Computed values

At the DFT-r2SCAN level, strontium hexafluorogermanate (Fm$\bar{3}$m, No. 225) shows a mean atomic volume of 18.6 Å³/atom.

At the OFR2 level, scandium orthotantalate (I$\bar{4}$m2, No. 119) (-2.25% uniaxial strain along [001]) shows a mean atomic volume of 13.0 Å³/atom.

At the rVV10 level, HfRuI$_6$ (P$\bar{3}$1m, No. 162) (-0.75% biaxial strain in the (0001) plane) shows a mean atomic volume of 35.3 Å³/atom.

At the PET-OMAD-S (machine-learned potential) level, SrYAuSe3 (Cmcm) shows a mean atomic volume of 24.4 Å³/atom.

At the DFT-r2SCAN level, TiNbSnC (P$\bar{3}$m1, No. 164) shows a mean atomic volume of 15.4 Å³/atom.

At the SevenNet-l3i5 (machine-learned potential) level, Pb$_3$CdSSe$_3$ (R3m, No. 160) shows a mean atomic volume of 27.5 Å³/atom.

According to DFT (LDA), zincblende magnesium telluride has a mean atomic volume of 32.5 Å³/atom. When MgTe (P63mc) is measured, the volume is 32.42 Å³/atom (diffraction).

According to non-SCC DFTB (tight binding), c-boron nitride (+1.2% uniaxial strain along [111]) has a mean atomic volume of 6.4 Å³/atom. When unstrained BN (F-43m) is measured, the volume is 5.91 Å³/atom (diffraction).

According to HISS, Pt$_3$Cu$_5$ (R$\bar{3}$m, No. 166) has a mean atomic volume of 13.3 Å³/atom.

At the DFT-PBEsol level, Ti$_3$AlCo$_4$ (Im$\bar{3}$m, No. 229) shows a mean atomic volume of 12.3 Å³/atom.

At the DFT-HSE06 level, CoNiCu8 (P2/m) shows a mean atomic volume of 12.0 Å³/atom.

According to PET-OMat-S (machine-learned potential), BaSrIrNiO$_6$ (F$\bar{4}$3m, No. 216) has a mean atomic volume of 13.1 Å³/atom.

At the N12 level, Cs2Rb6Te3Se (Fmm2) shows a mean atomic volume of 51.6 Å³/atom.

At the DFT-PBEsol level, RuRh$_2$Al$_3$ (P4/mmm, No. 123) shows a mean atomic volume of 13.1 Å³/atom.

According to vdW-DF-cx, PtSSe (C2/m, No. 12) has a mean atomic volume of 21.1 Å³/atom.

At the r2SCAN+SOC level, Ag$_2$Zn$_3$ (P$\bar{3}$m1, No. 164) shows a mean atomic volume of 17.2 Å³/atom.